## kagome CsTi3Bi5
r2SCAN+rVV10, corrected for spin-orbit coupling results
formation energy from the elements: -0.4 eV atom⁻¹

## brownmillerite-type dicalcium ferrite
rVV10 results
remark: in its own antiferromagnetic order
total magnetic moment per atom: 0.0 Bohr magnetons per atom

## orthorhombic RTA in Pna21
r2SCANh results
computed smallest direct gap: 4.59 eV

## B2 LaAg
r2SCAN0 results
a-axis lattice constant: 3.833 Å
lab value: a = 3.78 Å (CsCl type, 298 K)

## orthorhombic chromium(III) oxide chloride in Pmmn
HSE06 results
a-axis lattice constant: 3.188 Å
unit cell dimension b: 3.860 Å
c lattice constant: 8.748 Å
lab value: a = 3.179 Å (on the paper's own axes)

## V2CAs MAX phase
PBE0 results
V spin moment: 0.00 μB

## cubic Mn-Ga compound MnGa4 in Im-3m
HSEsol results
Debye temperature: 394 K
lab value: Debye temperature = 389 K (cubic PtHg4 type, calorimetric, relaxation calorimetry)

## TiBr4 in Pa-3
vdW-DF3-opt2 results
computed E_g: 2.6 eV

## gallium(III) antimonide
PBEsol results
computed E_g: 0.0 eV
lab value: band gap = 0.7 eV (ZnS type, 298 K)

## HgIn2S4 in Fd-3m
PBEsol results
computed E_g: 0.5 eV
lab value: band gap = 2.0 eV (spinel)

## anosovite-type tritantalum pentanitride
LAK results
volume per atom: 13 Å3/atom
lab value: volume = 12.73 Å³/atom (diffraction)

## monoclinic TaNi3
B3LYP results
total magnetic moment per atom: 0.0 Bohr magnetons per atom

## cubic strontium dichloride, on the r2SCAN+rVV10 structure
r2SCAN+rVV10 with independent particles and HSE06's gap, at long wavelengths results
index of refraction (n): 1.69
birefringence δ: 0.000
lab value: refractive index = 1.65 (at 589 nm)

## α-dibismuth trimolybdenum dodecaoxide
r2SCAN+D3 results
remark: D3 may have made this false
formation energy from the elements: -1.9 eV atom⁻¹

## orthorhombic thallium lead triiodide in Cmcm
r2SCANh results
volume per atom: 42 Å3/atom
lab value: volume = 40.81 Å³/atom (diffraction)

## tetragonal TiRh
r²SCAN results
formation energy from the elements: -0.8 eV atom⁻¹
lab value: TiRh (phase not stated): formation enthalpy = -143 kJ/mol (calorimetry at 1400 K, high-temperature mixing calorimetry)